MACE-MPA-0 (machine-learned potential) run on cubic scandium titanium nitride Sc₃TiN₄ (Pm-3m), In incorporated on the Ti sublattice, site fraction 1/4 finished: substitution energy = 3.81 eV
DFT-HSE06 run on monoclinic barium lanthanum niobium oxide Ba₂LaNbO₆ (C2/m), (010)-oriented surface, thickness t = 12.3 Å finished: E_vac − E_CBM = 2.24 eV
MACE-MPA-0 (machine-learned potential) run on trigonal Ti₃Se₄Te₂ (P-3m1), As incorporated on the Te sublattice, site fraction 1/8 (remark: doubtful: it includes the strain energy of another functional's geometry) finished: substitution energy = 0.57 eV
PET-MAD-S 1.6 (machine-learned potential) run on monoclinic CsReN₂F₂ (C2/c) finished: atomic volume = 19.4 Å3/atom
DFT-PBE run on orthorhombic intermetallic Ti₃Ag (Imm2) finished: D_calc = 6.040 g/cm3, average nearest-neighbor distance = 2.803 Å, unit-cell edge length a = 2.930 Å, lattice parameter b = 9.342 Å, length of lattice vector c = 5.052 Å, average distance from Ti to its 12 nearest neighbors = 2.909 Å
PW91 run on trigonal palladium platinum mercury telluride PdPt₃Hg₂Te₆ (P-3m1) finished: enthalpy of formation = -0.26 eV/atom
EAM (force field) run on cubic intermetallic Pt₃Au (Pm-3m) finished: atomic volume = 16.1 Å3/atom
DFT-PBEsol run on orthorhombic CuAl₂O₂S₂ (Imma), Cl incorporated on the S sublattice, site fraction 1/8 finished: substitution energy = -0.66 eV
LDA (VWN) run on rhombohedral scandium indium nitride Sc₄InN₅ (R-3m), Ca incorporated on the Sc sublattice (site 2 of 2), Ca doping level: 25% (remark: doubtful) finished: cell spin magnetic moment = 0.000 Bohr magnetons, largest on-site spin moment = 0.000 Bohr magnetons
r²SCAN+D3(BJ) run on HgZnSSe (P3m1), (11-20) surface, 8.0 Å film (remark: doubtful: it includes the strain energy of another functional's geometry) finished: specific surface energy = 0.28 J/m²
DFT-PBEsol run on rhombohedral MoSiC₂ (R3m) (remark: doubtful: the average over energy may be far from the value at the Fermi level itself, and can even change the other way) finished: density of states within about 0.4 eV of the Fermi energy = 0.486 states/eV per atom
DFT-PBE run on monoclinic barium lead germanide BaPbGe₂ (C2/m) finished: atomic volume = 28.9 Å3/atom
HSE06@PBE run on monoclinic gallium aluminum sulfide GaAl₃S₆ (Cm), (010)-oriented surface, thickness t = 5.4 Å finished: calculated bandgap = 2.87 eV
DFT-PBEsol run on AgLiTcCl6 (R3) finished: unit-cell edge length a = 6.217 Å, length of lattice vector c = 17.27 Å
RPBE run on tetragonal PtS, (101)-oriented surface, thickness t = 18.3 Å finished: E_vac − E_CBM = 4.96 eV
PET-OMat-S (machine-learned potential) run on tetragonal intermetallic Fe₂CoMn (P4/mmm), (110)-oriented surface, thickness t = 7.8 Å finished: specific surface energy = 2.41 J/m²
PET-MAD-S 1.6 (machine-learned potential) run on monoclinic GaAl₃Sb₃As (Pm) finished: isotropic aggregate VP = 4.644 km s⁻¹, shear sound speed (polycrystalline) = 2.623 km s⁻¹, Debye temperature ΘD from the average sound velocity = 287.2 K
SCAN run on orthorhombic Si₅C (Imm2), (100)-oriented surface, thickness t = 5.3 Å finished: density of states within about 0.2 eV of the Fermi energy = 0.508 states/eV per atom
GFN1-xTB (tight binding) run on trigonal Al₈AsP₇ (P3m1) finished: atomic volume = 21.5 Å3/atom
DFT-PBE run on hexagonal tantalum chromium nitride TaCrN₂ (P-6) finished: magnetic moment per atom = 0.28 μB/atom
r²SCAN+D3(BJ) run on monoclinic Th₂SeS₅ (Pm) finished: mean Se NN distance = 2.237 Å, mean S NN distance = 2.429 Å
DFT-r2SCAN run on monoclinic Mg₂Ge₃O₈ (C2/m), (100)-oriented surface, thickness t = 9.7 Å finished: specific surface energy = 0.95 J/m²
HSE06@PBE run on GaAlN2 (P3m1), (11-20) surface, 7.9 Å film finished: E_vac − E_CBM = 3.15 eV
PET-OMAD-S (machine-learned potential) run on ZrGeO4 (I41/a) finished: atomic volume = 10.4 Å3/atom; vs measured: volume 10.41 Å³/atom (diffraction)